Computed values

PET-OMAD-S (machine-learned potential) gives TiWTaAl [F-43m] a VRH shear modulus G of 42.47 GPa, a modulus of elasticity (Hill average) of 117.5 GPa, an elastic stiffness constant C11 of 184.5 GPa, an elastic stiffness constant C12 of 158.2 GPa, an elastic stiffness constant C44 of 88.07 GPa and a polycrystalline Poisson's ratio ν (Hill average) of 0.383.

HSE06 hybrid DFT gives B1 LiH a calculated bandgap of 3.46 eV.

DFT (PBEsol) gives MgZnO2 [R3m] (+0.75% uniaxial strain along [11-20]) a VRH shear modulus G of 42.09 GPa, a modulus of elasticity (Hill average) of 114.1 GPa, a total energy per atom referenced to zero strain of 0.165 meV/atom, a σ_uniaxial (tensile > 0) of 0.852 GPa and a polycrystalline Poisson's ratio ν (Hill average) of 0.355.

DFT-LDA predicts that L1₂-ordered AgPd3 has a ΔH_f of -0.01 eV per atom.

DFT (PBEsol) predicts that NaTlO2 [R-3m] has a directionally averaged hole effective mass (harmonic mean) of 1.107 mₑ.

DFT (PBEsol) gives Ni2B [I4/mcm] an electrical resistivity at 300 K of 8.2 μΩ-cm. As measured, it has a resistivity of 14 μΩ cm (298 K).

r2SCAN+SOC predicts that LaAuGe [P63mc] (remark: doubtful) has a N(E) within ~0.2 eV of E_F of 0.222 states/eV per atom.

HSE06 hybrid DFT gives otavite (CdCO3) [R-3c] (+1.5% uniaxial strain along [0001]) a calculated direct band gap of 5.622 eV.

DFT (PBEsol) predicts that LiF [Fm-3m] has a bulk modulus K of 74 GPa. When it is measured, the bulk modulus is 66.51 GPa (298 K, isothermal).

r2SCAN meta-GGA gives AuCu3-type ScIn3 [Pm-3m] (on the lattice of YIn3) an EPC constant λ of 0.677 and an electron MFP at 300 K of 6.484 nm.

AM05 gives rock salt NbC [Fm-3m] ((111)-plane biaxial strain: +0.8%) a N(E) within ~0.2 eV of E_F of 0.367 states/eV per atom, a mean carrier speed at the Fermi energy of 7.982 10⁵ m/s, an unscreened plasma energy averaged over polarisation directions of 7.456 eV, a Drude ħω_p (ab-plane component) of 7.407 eV, a ħω_p,c of 7.553 eV and an orientation-averaged ρλ product of 7.165 10⁻¹⁶ Ω m².

DFT (PBE) predicts that TaMoN [P3m1] has a N(E) within ~0.2 eV of E_F of 0.612 states/eV per atom and a mean carrier speed at the Fermi energy of 5.552 10⁵ m/s.

GW (G0W0@PBE) gives Au2S [Pn-3m] ((001)-plane biaxial strain: -1%) a calculated direct band gap of 2.449 eV.

DFT (PBEsol) gives MgAl2O4 spinel ((001)-plane biaxial strain: -1.5%) a mean atomic volume of 9.4 Å^3/atom. Measurements on unstrained MgAl2O4 (Fd-3m) find a volume of 9.45 Å³/atom (diffraction).

DFT (PBEsol) gives ZrPtGe [F-43m] a mean atomic volume of 19.2 Å^3/atom. Measurements on ZrPtGe (Pnma) find a volume of 16.91 Å³/atom (295 K, diffraction).

DFT-LDA predicts that BaAu2 [P6/mmm] (+1% biaxial strain in the (10-10) plane, other dimensions held) has a N(E) within ~0.2 eV of E_F of 0.334 states/eV per atom and a mean carrier speed at the Fermi energy of 6.114 10⁵ m/s.

DFT (PBEsol) predicts that CuAu-ordered Ga0.5Al0.5N [P-4m2] has a lowest zone-centre optic mode frequency (negative when imaginary) of 252.3 1/cm, a mean high-frequency relative permittivity of 5.210, a direction-averaged n(0) of 2.283 and a birefringence Δn (n_e − n_o) of -0.006. In the lab, Ga0.5Al0.5N (alloy, P63mc) shows an electronic permittivity of 4.4 (film, in the basal plane, infrared ellipsometry).

DFT (PBEsol) predicts that B2 MgY [Pm-3m] has a lattice parameter along the a axis of 3.758 Å, a ρ_calc of 3.542 g/cm³, a nearest-neighbor distance averaged over all atoms of 3.255 Å, a shortest Mg–X distance (X in the first shell) of 3.255 Å and a distance from magnesium to the furthest atom in its first coordination sphere of 3.255 Å. In the lab, MgY (Pm-3m) shows a = 3.79 Å (CsCl type, 298 K).

r2SCAN meta-GGA predicts that AuGa2 [Fm-3m] has a N(E) within ~0.2 eV of E_F of 0.292 states/eV per atom, a mean carrier speed at the Fermi energy of 11.58 10⁵ m/s, an unscreened plasma energy averaged over polarisation directions of 7.738 eV and an orientation-averaged ρλ product of 10.44 10⁻¹⁶ Ω m².

DFT (PBEsol) gives fluorite-type PtGa2 [Fm-3m] a ΔH_f of -0.58 eV per atom.

PET-OMAD-S (machine-learned potential) predicts that Al3N2P [P3m1] has an elastic stiffness constant C44 of 66.40 GPa, a polycrystalline Poisson's ratio ν (Hill average) of 0.281, an empirical-model Hv of 10.50 GPa, a longitudinal wave speed c_L in a polycrystal of 8.832 km s⁻¹, an isotropic aggregate V_S of 4.877 km s⁻¹ and a θ_D from elastic constants of 683.8 K.

DFT (PBEsol) predicts that fcc Ir [Fm-3m] has a N(E) within ~0.4 eV of E_F of 0.942 states/eV per atom, a VRH shear modulus G of 243.4 GPa, a modulus of elasticity (Hill average) of 604.8 GPa, an elastic stiffness constant C11 of 651.8 GPa, an elastic stiffness constant C12 of 260.9 GPa and an elastic stiffness constant C44 of 281.9 GPa. In experiments on Ir (Fm-3m), the shear modulus is 208.88 GPa (A1 (fcc)), the Young's modulus is 528 GPa, the C11 is 580 GPa (single crystal, 300 K), the C12 is 242 GPa (fcc, 298 K) and the C44 is 270 GPa (0 K).

DFT (PBEsol) predicts that w-AlN has a VRH shear modulus G of 119.3 GPa, a modulus of elasticity (Hill average) of 299.0 GPa, an elastic stiffness constant C11 of 379.9 GPa, an elastic stiffness constant C12 of 137.3 GPa and an elastic stiffness constant C13 of 107.3 GPa. Experiment gives AlN (P63mc) a shear modulus of 128 GPa (isotropic average), a Young's modulus of 340 GPa, a C11 of 410.5 GPa (single crystal, 300 K), a C12 of 148.5 GPa (single crystal, ultrasonic pulse-echo) and a C13 of 100 GPa.

DFT (PBEsol) gives ordered Ge0.75Si0.25 [P-4m2] a bulk modulus K of 74 GPa.